First-principles data

Q: What does HISS give for the (10-10) surface of Co3FeY2 [#194] (13.2 Å film)?
A: The calculated band-gap energy is 0.00 eV.

Q: What does HSE06 give for the (11-20) surface of NaS2Tb [#166] (7.9 Å film)?
A: The maximum local spin moment is 5.979 Bohr magnetons.

Task: estimate the HSE06 result for HfPd2Au [P4/mmm] (remark: doubtful: it includes the strain energy of another functional's geometry).
Answer: heat of formation -0.78 eV atom⁻¹

Q: What does HSE06 give for FeHfMnSi2 [#119] (remark: doubtful: it includes the strain energy of another functional's geometry)?
A: The heat of formation is -0.35 eV atom⁻¹.

Task: estimate the PBEsol+DMFT result for CrMoNPdW [#47].
Answer: calculated band-gap energy 0.00 eV

Task: estimate the r2SCAN result for Ni5Pd2Pt [#65].
Answer: magnetic moment 0.63 μB/atom

Task: estimate the r2SCAN+D4 result for BiSbSe3 [#31].
Answer: reciprocal of the direction-averaged inverse hole effective mass 0.814 m₀

Task: estimate the r2SCAN+rVV10 result for a neutral Se vacancy (site 1 of 4) in Sn3Ge5Se5Te3 [Cm] (32-atom cell, from the pure elements).
Answer: E_f 2.26 eV

Q: What does r2SCAN give for the (101) surface of Mn5NbV4 [#123] (5.6 Å film)?
A: The electron work function is 3.94 eV.

Q: What does HSE06 give for the Ta_Pd^× defect (site 4 of 4) in Pd9Sb2Ta [#123] (24-atom cell)?
A: The near-Fermi-level density of states (DOS, window half-width ≈ 0.4 eV) is 0.382 states/eV per atom.

Task: estimate the MACE-MPA-0 (machine-learned potential) result for the (001) surface of Co5Pt2 [C2/m] (11.4 Å film).
Answer: surface energy 2.18 J m⁻²

Q: What does PBEsol give for ClO3SeTm [#62] (remark: doubtful: the gap is so narrow that the bands may be crossed or inverted)?
A: The calculated band-gap energy is 0.13 eV.

Q: What does HISS give for the Na_Pd defect in B20 AlPd (1 in 16)?
A: The near-Fermi-level density of states (DOS, window half-width ≈ 0.4 eV) is 0.198 states/eV per atom.

Q: What does r2SCAN give for the Zn_In defect (site 5 of 5) in AlIn5N4P2 [#156] (20% Zn)?
A: The lattice parameter along the a axis is 3.529 Å, the lattice parameter c is 18.56 Å, the average nearest-neighbor distance at the 3-coordinate dopant site is 2.084 Å and the per-atom volume change ΔV/V_0 is -5.496 %.

Task: estimate the r2SCAN+D4 result for an isolated sheet of S2Sb2Te [#166] (2 layers).
Answer: electron affinity 4.86 eV

Q: What does PBEsol give for the (100) surface of ZrTi4Ir [C2/m] (8.1 Å film)?
A: The surface energy is 2.42 J m⁻².

Q: What does TASK give for the (0001) surface of In2Te3 [#167] (13.3 Å film)?
A: The near-Fermi-level density of states (DOS, window half-width ≈ 0.2 eV) is 0.326 states/eV per atom.

Q: What does r2SCAN give for the (110) surface of NiRhVZn [#99] (7.7 Å film)?
A: The near-Fermi-level density of states (DOS, window half-width ≈ 0.2 eV) is 0.826 states/eV per atom.

Task: estimate the HSE06 result for the (100) surface of Cs2GeI4 [#139] (14.5 Å film).
Answer: E_vac − E_VBM 5.12 eV

Task: estimate the MS-PBEl result for Fe substituting for Co in CoCrP2 [P21/m] (25% Fe).
Answer: near-Fermi-level density of states (DOS, window half-width ≈ 0.4 eV) 0.675 states/eV per atom

Task: estimate the HSE06 result for AlB2P3 [#25].
Answer: calculated largest energy gap near the Fermi level 1.126 eV and calculated highest occupied to lowest unoccupied eigenvalue gap 1.126 eV

Q: What does r2SCAN give for Ge3Si [#25]?
A: The calculated E_g^dir is 0.399 eV.

Q: What does rVV10 give for a neutral Br vacancy (site 2 of 2) in Ga2PbBr6 [R3] (36-atom cell, from the pure elements)?
A: The E_f is 2.69 eV.

Q: What does TM give for the (100) surface of Ca2Pd2Sr [#127] (3.9 Å film) (remark: doubtful)?
A: The electron work function is 2.49 eV.

Q: What does HSE06 give for the Vac_Ga^× defect (site 2 of 2) in Al2Ga3InN6 [#3] (24-atom cell, from the pure elements) (remark: doubtful: it includes the strain energy of another functional's geometry)?
A: The E_f is 7.55 eV.

Task: estimate the HSE06 result for Cr2FeO4 [#63].
Answer: calculated highest occupied to lowest unoccupied eigenvalue gap 2.628 eV and maximum local spin moment 3.564 Bohr magnetons

Task: estimate the optB86b-vdW result for O8SiSrV2 [#147] (remark: doubtful: it includes the strain energy of another functional's geometry).
Answer: heat of formation -2.79 eV atom⁻¹

Task: estimate the PBEsol result for Au3AgCu2 [P4/mmm].
Answer: heat of formation -0.06 eV atom⁻¹

Q: What does TM give for the Ru_Sc^× defect (next to 4 Ir and 4 Ru) in IrRu2Sc3 [#123] (24-atom cell)?
A: The near-Fermi-level density of states (DOS, window half-width ≈ 0.4 eV) is 0.632 states/eV per atom.

Q: What does r2SCAN+D3(BJ)-ATM give for the (100) surface of CrB-type BNb [#63] (9.8 Å film)?
A: The calculated band-gap energy is 0.00 eV.
Measurements on bulk BNb (Cmcm) find a band gap of 0 eV (a metal, no gap).

Task: estimate the BEEF-vdW result for a (100) surface slab of InMgPt (about 14 Å thick, with Ga for the outermost In).
Answer: electron work function 4.07 eV

Task: estimate the SOGGA result for a substitutional vanadium impurity at the nickel site in FeNiPt2 [#123] (1 in 8) (remark: doubtful: it includes the strain energy of another functional's geometry).
Answer: ΔE_sub -1.05 eV